C2H6OSe (P-1): theory against experiment

Volume. Calculations give 9.44 Å³/atom with r2SCAN+rVV10 and 9.64 Å³/atom with r2SCAN+D4. In the lab it is 10.06 Å³/atom (173 K, diffraction).